DFT results

MgGeZn2S4 in Pmm2, #25 | MACE-MPA-0 (machine-learned potential) | compression modulus: 35 GPa
In4SnPb3 in C222, #21 | r²SCAN | D(E) averaged from about 0.4 eV below to about 0.4 eV above E_F: 0.482 states/eV per atom | ω_max(Γ) of the simulation cell: 93.54 cm^-1 | excess enthalpy over a mechanical mixture of I41/amd InSn and I41/amd InPb: 1.907 meV per atom
Hf2V3Co in R-3m, #166, uniaxial strain ∥ [11-20]: +1% | SevenNet-0 (machine-learned potential) | energy difference ΔE with respect to the unstrained lattice: 0.320 meV per atom | uniaxial stress (tension positive): 0.639 GPa
Ta2VN3 in P-62c, #190, cell parameters taken from Ta2NbN3 | HISS+SOC | calculated bandgap: 0.00 eV
TiPt2Se5Te in Cm, #8, cell parameters taken from ZrPt2Se5Te | r2SCAN+D3(BJ) | average distance from each atom to its closest neighbor: 2.517 Å | mean bond length between the Ti site and its 8 nearest neighbours: 2.802 Å
TiAgZnCd in P4mm, #99 | r²SCAN | cell volume per atom: 17.0 A^3/atom
ordered W0.5Mo0.5Pt2 in P4/mmm, #123, uniaxial strain ∥ [001]: +1.6% | SevenNet-l3i5 (machine-learned potential) | lowest zone-center optical phonon frequency (negative if imaginary): 39.61 cm^-1
ordered CGe0.4Si0.6 in Imm2, #44 | rSCAN (remark: doubtful: it includes the strain energy of another functional's geometry) | ΔE_f: 0.71 eV per atom
B2 CoZr | WC (remark: not the ground state) | magnetic moment: 0.42 Bohr magnetons per atom
Sr2Ca4TeSe5 in C2, #5 | r2SCAN+D3(BJ) (remark: doubtful: it includes the strain energy of another functional's geometry) | ΔE_f: -2.29 eV per atom
CaAgP in P6_3/mmc, #194 | TM | calculated bandgap: 0.16 eV
GaAl2BP4 in R3m, #160, -2.4% isotropic strain within the (0001) plane | HSE06 | calculated bandgap: 1.51 eV
Sr2MgAg in P4mm, #99 | OFR2 | cell volume per atom: 32.6 A^3/atom
Sc2Se2O6ClF in Pm, #6 | PBEsol | direction-averaged optical dielectric constant: 3.465 | static refractive index n(0) averaged over directions: 1.861
HfMoSe2Te2 in P-3m1, on the lattice of HfZrSe2Te2 | HSE06 (remark: doubtful: the gap is so narrow that the bands may be crossed or inverted) | calculated bandgap: 0.13 eV
HgI in Cmme | rVV10 | cell volume per atom: 37.6 A^3/atom [experiment: HgI (I4/mmm): volume 34.92 Å³/atom (150 K, diffraction)]
ZnPtAs in F-43m, #216 | SCAN | ΔE_f: -0.48 eV per atom
Si5C in P-6m2, #187 | PBEsol | lowest zone-center optical phonon frequency (negative if imaginary): 64.33 cm^-1
ZrTiRu2N4 in Pmmm | SevenNet-l3i5 (machine-learned potential) | lowest zone-center optical phonon frequency (negative if imaginary): -266.7 cm^-1
LaCo2Ga2B in P4/mmm, #123, +3.38% [100]/[001] shear strain | PBEsol+SOC | D(E) averaged from about 0.2 eV below to about 0.2 eV above E_F: 0.561 states/eV per atom | maximum atom-resolved spin moment: 0.681 μB | largest magnitude of the atomic orbital moment μ_L: 0.033 μB
LaAuSe2 in C2/m, #12, -2% isotropic strain within the (001) plane | PBEsol | energy difference ΔE with respect to the unstrained lattice: 3.572 meV per atom | average in-plane stress (tensile positive): -1.002 GPa
In2AlN3 in Pm, #6 | r2SCAN+D3(BJ) | calculated bandgap: 0.81 eV
ordered Ta5Mo0.5W0.5 in C2/m, #12, -0.75% isotropic strain within the (001) plane | PET-MAD-S 1.6 (machine-learned potential) (remark: without LO-TO splitting) | highest phonon wavenumber at q = 0 (without LO–TO splitting): 183 cm^-1
Au2In7Sn in P1, #1 | PBEsol | ω_max(Γ) of the simulation cell: 143.3 cm^-1
BaMn2Sb2 in I4/mmm, #139, +3% uniaxial deformation along [100], cell otherwise fixed | PBEsol (remark: not the ground state) | lowest zone-center optical phonon frequency (negative if imaginary): 21.39 cm^-1
Au3GaBi2 in I4/mmm, #139 | OFR2 | calculated bandgap: 0.00 eV
CuAgZnGeS4 in I-4 | GAM (remark: without LO-TO splitting) | highest phonon wavenumber at q = 0 (without LO–TO splitting): 344 cm^-1
Cu2HgSiSeS2Te in Cm, #8 | TPSSh | calculated bandgap: 0.98 eV
ordered Ta0.25Nb0.75Mo in Pmmm, #47, uniaxial strain ∥ [010]: +0.8% | r²SCAN (remark: without LO-TO splitting) | highest phonon wavenumber at q = 0 (without LO–TO splitting): 253 cm^-1
SrAgRhH6 in F-43m, #216 | sX-LDA | calculated lowest direct band-gap energy E_dir: 4.417 eV
BaMnWO6 in P312, #149, uniaxial strain ∥ [11-20]: -2% | CHGNet 0.3.0 (machine-learned potential) | energy difference ΔE with respect to the unstrained lattice: 1.494 meV per atom | uniaxial stress (tension positive): -1.514 GPa
MgLa2SiO6 in I4/m | DSH | calculated lowest direct band-gap energy E_dir: 6.072 eV